Computed values

Formula, Symmetry, Case, Method, Remark, Result, measured
Co4Mn3NiB4, "Amm2, orthorhombic", -, PBEsol+DMFT, -, largest lasting moment of a d shell in the paramagnet 1.884 μB; largest instantaneous moment of a d shell 2.604 μB, -
Ba3SrTa2O9, "P-3m1, trigonal", (0001)-plane biaxial strain: -2%, DFT (r2SCAN), without LO-TO splitting, top optical phonon 849 cm-1, -
SrNi2Si2, I4/mmm, -, DFT (r2SCAN), -, volume 16.7 Å³/atom, -
LiMgPdSn-type CrFeCoGe, -, -, DFT (r2SCAN), -, energy of formation 0.06 eV/atom, -
Nb2V3Fe, "R-3m, rhombohedral", (0001)-plane biaxial strain: +3%, hybrid DFT (HSE06), -, volume 14.7 Å³/atom, -
In2Al3As3Bi2, "R3m, rhombohedral", -, PET-OMat-S (machine-learned potential), -, bulk modulus 43 GPa, -
LiZnPO4, I-4, +1% uniaxial strain along [100], MACE-MPA-0 (machine-learned potential), -, volume 12.5 Å³/atom, unstrained LiZnPO4 (Cc): volume 12.02 Å³/atom (diffraction)
Sr2Ge4Sb3As, "Cm, monoclinic", -, MACE-MPA-0 (machine-learned potential), -, volume 28.2 Å³/atom, -
Cs2CaBr2I2, "I4/mmm, tetragonal", -, DFT (LDA), doubtful: it includes the strain energy of another functional's geometry, energy of formation -2.07 eV/atom, -
cadmium selenide, "R3m, rhombohedral", "uniaxial ε_[1-100] = -3%, ε⊥ = 0", DSH, -, calculated band gap 1.72 eV, "unstrained CdSe (wurtzite, P63mc): band gap 1.73 eV"
zirconium diselenide, "P2_1/m, monoclinic", -, GFN1-xTB (tight binding), doubtful: it relaxed to a cell whose proportions differ from the given one's by over 8%, volume 23.2 Å³/atom, -
MoFe2Ni, P4/mmm, at 2.5 GPa, DFT (r2SCAN), doubtful; without LO-TO splitting, top optical phonon 280 cm-1, -
Li7O2I3, "I4/mmm, tetragonal", -, DD-r²SCANH, -, calculated band gap 6.39 eV, -
Rb2CaCl4, "I4/mmm, tetragonal", -, DFT-PBEsol, -, elastic Debye temperature 198.8 K, -
Zn5S2Se2Te, "R3m, rhombohedral", -, DFT (r2SCAN), -, lattice constant a 3.992 Å; lattice constant c 49.01 Å; density 4.984 g/cm³; mean distance to the nearest neighbour 2.402 Å, -
Nb2Se3Te, "P-6m2, hexagonal", -, MS2, doubtful: it includes the strain energy of another functional's geometry, energy of formation -0.78 eV/atom, -
CsKNa2Te2, "P4mm, tetragonal", -, DD-RSH-CAM, -, calculated band gap 3.30 eV, -
Cs3SO4Br, "P-43m, cubic", -, DFT (r2SCAN), doubtful, hole mass (harmonic mean over directions) 7.758 m_e, -
Al5As3P2, R3m, -, MACE-MPA-0 (machine-learned potential), -, elastic constant C44 33.74 GPa; Poisson's ratio (Hill average) 0.313; Vickers hardness (empirical estimate) 5.726 GPa; longitudinal speed of sound in a polycrystal 6.654 km/s; transverse speed of sound in a polycrystal 3.470 km/s; elastic Debye temperature 411.1 K, -
Zn2Si, "Fm-3m, cubic", -, vdW-DF2, -, bulk modulus 43 GPa, -
TiSi2C3, "P3m1, trigonal", at 20 gigapascals, DFT (r2SCAN), -, volume 10.3 Å³/atom, -
aluminium niobate, "F-43m, cubic", -, r²SCANh, -, calculated smallest direct gap 6.467 eV, -
NiAs-type niobium monosulfide, -, (10-10)-plane biaxial strain: +3%, hybrid DFT (HSE06), -, lowest optical phonon at the zone centre (negative if imaginary) 122.7 cm⁻¹, -
Cd3BiI3, "Pm, monoclinic", -, hybrid DFT (HSE06), -, calculated band gap 0.74 eV, -
CaCdSi, "P6_3/mmc, hexagonal", -, hybrid DFT (HSE06), -, volume 23.7 Å³/atom, -
KTaO3, Pm-3m, -, hybrid DFT (HSE06), -, volume 12.7 Å³/atom, "volume 12.69 Å³/atom (298 K, diffraction)"
MgO, F-43m, -, rigid-ion Morse (force field), -, energy relative to the rocksalt structure 158.8 meV/atom, -
CoAl2, Fm-3m, -, DFT (r2SCAN), -, energy of formation -0.20 eV/atom, -
Mg2HfRh4In, "P4/mmm, tetragonal", -, SCAN+rVV10, "doubtful: the average over energy may be far from the value at the Fermi level itself, and can even change the other way", density of states within about 0.2 eV of the Fermi level 0.201 states/eV per atom, -
MnCo5Ni2, I4/mmm, -, hybrid DFT (HSE06), without LO-TO splitting, top optical phonon 315 cm-1, -
NaMg2Cd2P3, R-3m, -, hybrid DFT (HSE06), -, calculated smallest direct gap 1.379 eV, -
CaLaPdGa, F-43m, -, DFT (r2SCAN), -, density 6.028 g/cm³; mean distance to the nearest neighbour 3.167 Å; lattice constant a 7.314 Å; mean distance from the Pd site to its 8 nearest neighbours 3.167 Å, -